First-principles data

## bismuth tantalate in I4₁/a
r²SCANh results
computed energy band gap: 4.5 eV
measured: BiTaO4 (P-1): band gap 3.06 eV (powder, UV-vis diffuse reflectance)